First-principles data

[LDA] Ni3Sn4 [C2/m, monoclinic]: lattice constant a = 12.02 Å, lattice constant b = 3.993 Å, lattice constant c = 5.141 Å, density = 9.079 g/cm³, mean distance to the nearest neighbour = 2.548 Å, β of the conventional cell = 105.2 ° [experimental value: a = 12.214, b = 4.06, c = 5.219 Å (diffraction, on the paper's own axes), density = 8.65 g/cm³ (298 K)]
[PBEsol] TiTaAl6 [Cmmm, orthorhombic], Mg-on-Ti substitution, site fraction 1/4: lattice constant a = 5.452 Å, lattice constant b = 8.511 Å, lattice constant c = 5.444 Å, mean distance from the doped site to its 12 nearest neighbours = 2.880 Å, change in volume per atom = 1.239 %
[PBE] In3Ga2P3As2 [Cm, monoclinic], S-on-P substitution (site 3 of 3), site fraction 1/9: lattice constant a = 13.81 Å, lattice constant b = 4.173 Å, lattice constant c = 10.21 Å, mean distance from the doped site to its 4 nearest neighbours = 2.622 Å, change in volume per atom = 1.346 %
[rev-vdW-DF2] AlB3N4 [Pm, monoclinic], Ge-on-Al substitution, site fraction 1/4: lattice constant a = 4.489 Å, lattice constant b = 2.620 Å, lattice constant c = 5.380 Å, mean distance from the doped site to its 4 nearest neighbours = 2.011 Å, change in volume per atom = 2.996 %
[PBEsol] ScAlO3 [C2/m]: lattice constant a = 12.59 Å, lattice constant b = 3.114 Å, lattice constant c = 5.836 Å, density = 3.559 g/cm³, mean distance to the nearest neighbour = 1.830 Å, β of the conventional cell = 101.9 ° [experimental value: ScAlO3 (perovskite, Pnma): density = 4.28 g/cm³]
[r2SCAN] double perovskite Ba2MgWO6 [Fm-3m, cubic], Cu-on-Mg substitution, site fraction 1/4: lattice constant a = 8.114 Å, mean distance from the doped site to its 6 nearest neighbours = 2.124 Å, change in volume per atom = -0.002 %
[r2SCAN] Ge5Si3 [Cm, monoclinic]: lattice constant a = 14.65 Å, lattice constant b = 3.928 Å, lattice constant c = 6.798 Å, β of the conventional cell = 117.6 °
[PBEsol] Pd4SiGe3 [P2_1/m, monoclinic] (remark: doubtful: the k-mesh, or the interpolation on it, may be too coarse): lattice constant a = 5.719 Å, lattice constant b = 3.497 Å
[PBEsol] InGaAs2 [Cm, monoclinic], Ge-on-Ga substitution (site 2 of 2), dopant: Ge, 12.5%: lattice constant a = 13.80 Å, lattice constant b = 4.176 Å, lattice constant c = 7.236 Å, mean distance from the doped site to its 4 nearest neighbours = 2.511 Å, change in volume per atom = 0.915 %
[PBEsol] PdCu2O4 [C2/c, monoclinic]: lattice constant a = 7.540 Å, lattice constant b = 10.10 Å, lattice constant c = 5.332 Å
[PBE] LaZn2AlAs [P4/nmm, tetragonal]: lattice constant a = 4.553 Å, lattice constant c = 9.971 Å
[PBEsol] Mn3Fe3Co2 [P-4m2], Ni substituting for Fe (next to 4 Fe and 4 Mn), 16.7% Ni: lattice constant a = 3.965 Å, lattice constant c = 5.604 Å, mean distance from the doped site to its 8 nearest neighbours = 2.447 Å, change in volume per atom = 0.284 %
[PBE] KLaAl8 [C2/m, monoclinic]: lattice constant a = 12.17 Å, lattice constant b = 4.428 Å, lattice constant c = 8.860 Å
[PBEsol] In3GaAs2Sb2 [Pmm2, orthorhombic]: lattice constant a = 4.374 Å, lattice constant b = 8.810 Å, lattice constant c = 6.201 Å, density = 5.612 g/cm³, mean distance to the nearest neighbour = 2.622 Å, mean distance from In to its 4 nearest neighbours = 2.723 Å
[PBEsol] CdZnS2 [P3m1]: lattice constant a = 3.937 Å, lattice constant c = 13.07 Å, density = 4.578 g/cm³, mean distance to the nearest neighbour = 2.390 Å, shortest distance between two atoms = 2.315 Å
[PBEsol] rutile MgF2 [P4_2/mnm, tetragonal], Cu-on-Mg substitution, site fraction 1/8: lattice constant a = 4.621 Å, lattice constant c = 3.076 Å, mean distance from the doped site to its 6 nearest neighbours = 2.031 Å, change in volume per atom = 0.501 %
[PBEsol] GeSc2Te4, I substituting for Te (6-fold site) in a sheet, 1 in 16: lattice constant a = 4.109 Å, height between the outermost atoms = 10.54 Å, mean distance from the doped site to its 6 nearest neighbours = 3.101 Å, change in area per atom = 0.009 %
[rev-vdW-DF2] orthorhombic SiSe2, Al-on-Si substitution, doped with 8.33% aluminum and biaxially strained by +1% in the (100) plane: lattice constant a = 5.877 Å, lattice constant b = 9.511 Å, lattice constant c = 5.953 Å, mean distance from the doped site to its 4 nearest neighbours = 2.412 Å, change in volume per atom = -1.078 %
[PBE+D3(BJ)] Ga4TeSe2S [P3m1, trigonal]: lattice constant a = 3.813 Å, lattice constant c = 15.90 Å, density = 4.949 g/cm³, mean distance to the nearest neighbour = 2.467 Å, mean distance from Se to its 3 nearest neighbours = 2.487 Å, mean distance from S to its 3 nearest neighbours = 2.412 Å
[PBEsol] GaAlN2 [P3m1, trigonal], Mg-on-Al substitution, site fraction 1/9: lattice constant a = 3.162 Å, lattice constant c = 5.102 Å, mean distance from the doped site to its 4 nearest neighbours = 2.046 Å, change in volume per atom = 1.179 %
[PBE] TaSiC2 [P3m1, trigonal]: lattice constant a = 3.218 Å, lattice constant c = 16.59 Å
[PBEsol] kotulskite (PdTe): lattice constant a = 4.158 Å, lattice constant c = 5.614 Å, density = 9.246 g/cm³, mean distance to the nearest neighbour = 2.781 Å, mean distance from Te to its 6 nearest neighbours = 2.781 Å [experimental value: a = 4.152, c = 5.672 Å (powder XRD), density = 9.18 g/cm³ (kotulskite, nickeline type)]
[PBE] BaPbHf2O6 [Pmm2, orthorhombic]: lattice constant a = 4.197 Å, lattice constant b = 8.384 Å, lattice constant c = 4.209 Å
[PBEsol] vacancy-ordered double perovskite Cs2SnCl6: lattice constant a = 10.35 Å, density = 3.583 g/cm³, mean distance to the nearest neighbour = 2.719 Å, mean distance from Cs to its 12 nearest neighbours = 3.660 Å [experimental value: a = 10.381 Å (cubic)]